Calculated properties

SrMg2Hf3N6 [P-3m1]; r2SCAN; volume per atom: 12.2 Å³ per atom
Tl2Ba3O5Br2 [I4/mmm]; r2SCAN; volume per atom: 21.1 Å³ per atom
rhombohedral MnTiF6 [R-3, no. 148]; PBE; volume per atom: 15.7 Å³ per atom
cubic Sc2NiSb2 [Pn-3m, no. 224]; r2SCAN; volume per atom: 21.9 Å³ per atom
cubic ordered K0.25Na0.75Cl [Pm-3m, no. 221]; r2SCAN+rVV10; volume per atom: 24.3 Å³ per atom
NaCuNiF6 [P21]; r2SCAN+U; volume per atom: 11.7 Å³ per atom
triclinic ordered K0.5Na1.5CoO3 [P1, no. 1]; r2SCAN; volume per atom: 15.1 Å³ per atom
monoclinic VReO6 [Cm, no. 8]; r2SCAN+rVV10; volume per atom: 13.8 Å³ per atom
trigonal Ni2SeBr2 [P-3m1, no. 164]; HSE06+D3; volume per atom: 20.0 Å³ per atom
tetragonal CsAgPdF4 [I-4m2, no. 119]; r2SCAN+rVV10; volume per atom: 21.3 Å³ per atom
BaNdRu2O6 [P4/mmm]; PBE; volume per atom: 12.8 Å³ per atom
monoclinic Pb2Hf5O12 [C2, no. 5]; PBE; volume per atom: 15.0 Å³ per atom
rhombohedral Mg3CoO4 [R-3m, no. 166]; r2SCAN+U; volume per atom: 9.4 Å³ per atom
trigonal InGeAsSe [P-3m1, no. 164]; r2SCAN+rVV10; volume per atom: 26.7 Å³ per atom
hexagonal V2Ru2C [P6_3/mmc, no. 194]; r2SCAN; volume per atom: 11.8 Å³ per atom
cubic CsI [Fm-3m, no. 225]; r2SCAN+rVV10; volume per atom: 56.5 Å³ per atom [experiment: CsI (Pm-3m): volume = 47.62 Å³/atom (diffraction)]